Task: estimate the HSE06 result for TiSi<sub>2</sub>O<sub>6</sub> (C2).
Answer: calculated VBM–CBM gap 6.08 eV

Q: What does PBE give for Sr<sub>3</sub>P<sub>4</sub> (Fdd2)?
A: The CBM effective mass is 0.67 m_0.

Q: What does HSE06@PBE give for a free-standing 2D crystal of tin(II) oxide (+3% uniaxial strain along a shortest lattice vector, other dimensions held)?
A: The VBM depth below vacuum is 6.05 eV.

Task: estimate the revPBE result for CuNi (Pm-3m).
Answer: net magnetization 0.11 μ_B/atom

Q: What does LDA give for Ge5SiN8 (I-4)?
A: The static dielectric constant is 11.2.

Task: estimate the GLLB-SC result for Hf<sub>3</sub>GeSi<sub>2</sub>N<sub>8</sub> (Pm).
Answer: CBM effective mass 0.41 m_0

Q: What does PBE give for ordered W<sub>0.125</sub>Mo<sub>0.875</sub>N (P2/m)?
A: The cell parameter a is 4.956 angstrom, the lattice parameter b is 2.857 angstrom, the unit cell dimension c is 11.41 angstrom, the volumetric mass density is 9.944 g/cm3, the avg. NN distance r<sub>NN</sub> is 2.174 angstrom and the β (conventional cell) is 90.01 deg.

Q: What does r2SCAN give for beta-quartz silicon(IV) oxide (+4.5% uniaxial strain along [1-100]) (remark: doubtful)?
A: The direction-averaged hole mass m<sub>h</sub> (harmonic mean) is 2.614 m_0 and the E<sub>strain</sub> is 11.72 meV atom⁻¹.

Q: What does HSE06 give for manganese monoselenide (R-3m) (+2% biaxial strain in the (0001) plane, other dimensions held)?
A: The largest local spin magnetic moment μ<sub>spin</sub> is 4.493 μ_B.

Q: What does r2SCAN0 give for ordered Hg<sub>0.5</sub>Zn<sub>0.5</sub>S<sub>0.5</sub>Se<sub>0.5</sub> (R3m)?
A: The calculated smallest direct gap is 1.519 eV.

Q: What does r2SCAN give for Cd<sub>3</sub>Pb<sub>3</sub>S<sub>2</sub>Se<sub>4</sub> (P4mm) (remark: doubtful: the result may have an error that comes from the set-up or the analysis)?
A: The maximum first-shell bond length around lead is 3.254 angstrom.

Task: estimate the PBE+D3(BJ) result for ordered Hf<sub>0.75</sub>Ti<sub>0.25</sub>S<sub>2</sub> (P2/m) (+0.75% biaxial strain in the (001) plane).
Answer: direction-averaged hole mass m<sub>h</sub> (harmonic mean) 0.594 m_0, E<sub>strain</sub> 1.105 meV atom⁻¹ and average in-plane stress (σ<sub>xx</sub> + σ<sub>yy</sub>)/2 (tensile > 0) 1.258 GPa

Task: estimate the PW91 result for ordered Ge<sub>1.5</sub>Si<sub>1.5</sub>N<sub>4</sub> (P-6) (-3% biaxial strain in the (0001) plane).
Answer: calculated VBM–CBM gap 3.36 eV

Task: estimate the r2SCAN+D3(BJ) result for ordered SnS<sub>0.6</sub>Se<sub>1.4</sub> (P3m1).
Answer: cell parameter a 3.776 angstrom, unit cell dimension c 30.68 angstrom, volumetric mass density 5.446 g/cm3, avg. NN distance r<sub>NN</sub> 2.661 angstrom, shortest S–neighbor distance in the first coordination shell 2.606 angstrom and maximum first-shell bond length around sulfur 2.608 angstrom

Q: What does PBEsol give for ordered Mg<sub>0.25</sub>Zn<sub>0.75</sub>S (P3m1)?
A: The lowest zone-centre optic mode frequency (negative when imaginary) is 49.78 cm^-1.

Q: What does PET-OMat-S (machine-learned potential) give for ordered In<sub>0.25</sub>Ga<sub>0.25</sub>Al<sub>0.5</sub>N (Pm)?
A: The mean atomic volume is 12.1 Å^3/atom.

Task: estimate the optB88-vdW result for ZnSiN2 (R3m) (-3% biaxial strain in the (0001) plane).
Answer: mean atomic volume 10.3 Å^3/atom

Task: estimate the r2SCAN result for a free-standing 2D crystal of WNbS<sub>2</sub>Se<sub>2</sub>.
Answer: E<sub>vac</sub> − E<sub>F</sub> 5.70 eV

Q: What does PBE0@PBE give for a sheet of Ge2BiSb3Te8?
A: The calculated VBM–CBM gap is 1.28 eV.

Task: estimate the SevenNet-0 (machine-learned potential) result for ordered Ba<sub>0.5</sub>Ca<sub>0.5</sub>TiO<sub>3</sub> (Imm2).
Answer: formation energy -3.12 eV/atom

Q: What does PET-OMat-S (machine-learned potential) give for TaLi<sub>2</sub>SbO<sub>6</sub> (R-3)?
A: The lowest zone-centre optic mode frequency (negative when imaginary) is -76.60 cm^-1.

Task: estimate the GW (G₀W₀@PBE) result for NbNO (I4<sub>1</sub>md) (+3% biaxial strain in the (001) plane).
Answer: calculated smallest direct gap 2.030 eV
As measured, NbNO (P21/c) has a band gap of 2.1 eV (film).

Task: estimate the PBE result for CsInZr2O6 (P4/mmm).
Answer: volumetric mass density 5.969 g/cm3, avg. NN distance r<sub>NN</sub> 2.229 angstrom, cell parameter a 4.215 angstrom, unit cell dimension c 8.238 angstrom and ⟨d<sub>NN</sub>⟩ (Zr site, 6-fold coordination) 2.106 angstrom

Task: estimate the PET-OMat-S (machine-learned potential) result for AgPtTi<sub>2</sub> (P4/mmm).
Answer: second-order elastic constant C<sub>44</sub> 74.14 GPa, ν<sub>VRH</sub> 0.321, isotropic aggregate V<sub>P</sub> 4.533 km s⁻¹, polycrystalline shear wave velocity 2.328 km s⁻¹ and elastic Debye temperature θ<sub>D</sub> 305.6 K

Q: What does r2SCAN give for a sheet of W2SSe3 (+1.6% uniaxial strain in its plane, at right angles to a shortest lattice vector) (remark: doubtful)?
A: The VBM depth below vacuum is 5.63 eV.

Q: What does PET-OMAD-S (machine-learned potential) give for AuRbSe (Cmcm)?
A: The mean atomic volume is 31.9 Å^3/atom.
As measured, AuRbSe (Cmcm) has a volume of 31.76 Å³/atom (diffraction).

Task: estimate the PBEsol+U result for ThY (Pm-3m).
Answer: D(E) averaged from about 0.2 eV below to about 0.2 eV above E<sub>F</sub> 1.548 states/eV per atom and mean magnitude of the group velocity on the Fermi surface 3.531 10⁵ m/s

Task: estimate the LDA result for TaWSe<sub>2</sub>Te<sub>2</sub> (P3m1).
Answer: D(E) averaged from about 0.2 eV below to about 0.2 eV above E<sub>F</sub> 0.538 states/eV per atom

Task: estimate the revPBE result for Hf<sub>3</sub>WSe<sub>2</sub>Te<sub>6</sub> (P3m1) (remark: doubtful: it includes the strain energy of another functional's geometry).
Answer: formation energy -0.58 eV/atom

Task: estimate the LDA result for gallium monoselenide (P6<sub>3</sub>/mmc).
Answer: mean atomic volume 19.7 Å^3/atom
In the lab, GaSe (P-6m2) shows a volume of 24.14 Å³/atom (diffraction).

Task: estimate the PET-OMat-S (machine-learned potential) result for Ni<sub>2</sub>CoGeSi<sub>2</sub> (Pm) (+3% biaxial strain in the (001) plane).
Answer: E<sub>strain</sub> 11.38 meV atom⁻¹ and average in-plane stress (σ<sub>xx</sub> + σ<sub>yy</sub>)/2 (tensile > 0) 4.980 GPa

Task: estimate the LDA result for HFeO<sub>2</sub> (Pmn2<sub>1</sub>) (+4.5% shear strain between [100] and [001]).
Answer: D(E) averaged from about 0.2 eV below to about 0.2 eV above E<sub>F</sub> 0.514 states/eV per atom, spin polarization around the Fermi energy -99.32 %, largest local spin magnetic moment μ<sub>spin</sub> 0.909 μ_B, E<sub>strain</sub> 5.387 meV atom⁻¹ and σ<sub>shear</sub> 5.656 GPa
Experiment gives unstrained HFeO2 (α (goethite), Pnma) an ordered moment of 4 μB (for Fe).